DFT results

- In2Al3P2As3 (R3m): DFT-HSE06 calculated band gap 1.69 eV
- tungsten ruthenium oxide (WRu3O8) (Cmmm, #65): SCAN calculated band gap 0.00 eV
- GeSi2N4 (R3m, #160), +1.2% isotropic strain within the (11-20) plane: HSE06@PBE calculated band gap 3.85 eV
- Ni4GeSi (C2/m), on the lattice of Pt4GeSi: DFT-PBEsol calculated band gap 0.00 eV
- Hf2N2S (P6_3/mmc, #194): HSE06@PBE calculated band gap 1.90 eV
- PbTiO3 (P63/mmc), on the lattice of BaTiO3: DFT-HSE06 calculated band gap 3.19 eV
- T2-V5B2Si, +1.6% isotropic strain within the (100) plane: DFT-PBEsol calculated band gap 0.00 eV
- WTaIrPt intermetallic (Pmm2, #25), under 8 GPa: DFT-PBE calculated band gap 0.00 eV
- tungsten osmium phosphide (WOsP4) (Cm, #8): DFT-r2SCAN calculated band gap 0.00 eV
- TiRh (P4/mmm), +3.6% biaxial strain in the (001) plane: DFT-PBE calculated band gap 0.00 eV; vs measured: unstrained TiRh (phase not stated): band gap = 0 eV (a metal, no gap)
- Li6CdCl8 (Fm-3m): HSEsol calculated band gap 5.52 eV
- tin cadmium oxide (SnCdO2) (P4mm, #99): DFT-PBE calculated band gap 0.00 eV
- Pd3Au3Sn2 (Pmm2), at 8 GPa: DFT-PBEsol calculated band gap 0.00 eV
- germanium monoxide (P4/nmm, #129): DFT-HSE06 calculated band gap 1.48 eV
- WMoTe4 (Pmmn): DFT (LDA) (remark: doubtful: the k-points may have missed a band edge, or a crossing of bands) calculated band gap 0.77 eV
- scandium nickel telluride (Sc6NiTe2) (P-62m, #189), -1.6% uniaxial strain parallel to [11-20]: DFT (LDA) calculated band gap 0.00 eV; vs measured: unstrained Sc6NiTe2 (P-62m): band gap = 0 eV (a metal, no gap)